Computed values

## LuPtAs (space group F-43m)
DFT-r2SCAN results
B$_{0}$: 120 GPa

## GdWMoB6 (space group Pmma)
DFT-r2SCAN results
B$_{0}$: 248 GPa

## MnCuGe (space group Cmcm)
DFT-r2SCAN results
atomic volume: 13.8 A^3/atom

## Pb2BiVO6 (space group P21/c)
r2SCAN+rVV10 results
density: 7.99 g/cc
energy relative to competing phases: -1 meV per atom
E$_{coh}$ per atom: 4.92 eV atom⁻¹

## titanium disilicide (TiSi$_{2}$) (space group I4$_{1}$/amd)
DFT-PBE results
computed energy gap: 0.00 eV
lab value: TiSi2 (Fddd): band gap 0 eV (a metal, no gap)

## CsFe$_{2}$As$_{2}$ (space group I4/mmm)
r2SCAN+rVV10 results
density: 5.53 g/cc
energy relative to competing phases: -49 meV per atom
E$_{coh}$ per atom: 3.73 eV atom⁻¹
DOS(E$_{F}$): 0.38 per eV per atom

## vanadium tetrasulfide (VS$_{4}$) (space group Cccm)
DFT-r2SCAN results
atomic volume: 22.9 A^3/atom
lab value: VS4 (C2/c): volume 20.99 Å³/atom (diffraction)

## AuV$_{2}$F$_{3}$ (space group I4/mmm)
r2SCAN+U results
maximum atomic magnetic moment μ$_{max}$: 2.05 μB
magnetic polarization J: 0.00 T
absolute spin polarisation at the Fermi level: 0.0 %
E(lowest non-FM order) − E(FM): -34 meV per magnetic atom

## KTiF$_{3}$ (space group Pnma)
r2SCAN+U results
ΔE$_{f}$: -3.22 eV atom⁻¹

## Cs2HfF6 (space group P-62m)
HSEsol results
computed smallest direct band-gap energy E$_{g}$,dir: 8.69 eV
density: 6.25 g/cc
energy relative to competing phases: 105 meV per atom

## Gd4Si2Bi (space group I-42d)
DFT-r2SCAN results
magnetic moment: 4.14 Bohr magnetons per atom

## LaZnNS (space group R3m)
DFT-HSE06 results
magnetic moment: 0.00 Bohr magnetons per atom